Compound; Symmetry; System; Method; Remark; Cell volume per atom [Å^3/atom]; experiment
Al₄Sb₃Se; Pmm2; -; r2SCAN-L; -; 23; -
alpha-vanadium pentoxide; Pmmn; -1.5% biaxial strain in the (100) plane; MS1; -; 13; unstrained V2O5 (Pmmn): volume 12.91 Å³/atom (diffraction)
Lu4NO3; Pm-3m; -; TPSS; doubtful: the cell may not be fully relaxed; 12; -
NaGeSb; R3m; -; N12; -; 27; -